{"formula": "HfNF", "sg": "F-43m", "xc": "PBE+U", "remark": "without LO-TO splitting", "highest-frequency Γ mode without LO–TO splitting [cm⁻¹]": 531}
{"formula": "ordered Si0.5Ge0.5", "sg": "#187", "case": "+2.4% biaxial strain in the (10-10) plane", "xc": "GGA-PBE", "remark": "without LO-TO splitting", "highest-frequency Γ mode without LO–TO splitting [cm⁻¹]": 457, "measured": "Si0.5Ge0.5 (diamond-type random alloy, Fd-3m): highest zone-centre phonon 490 cm⁻¹ (film, 300 K, Raman scattering)"}
{"formula": "B4CoFe2Pt", "sg": "#6", "xc": "PET-OMat-S (machine-learned potential)", "remark": "without LO-TO splitting", "highest-frequency Γ mode without LO–TO splitting [cm⁻¹]": 689}
{"formula": "Fe4MnNi5", "sg": "#10", "xc": "MEAM (force field)", "remark": "without LO-TO splitting", "highest-frequency Γ mode without LO–TO splitting [cm⁻¹]": 283}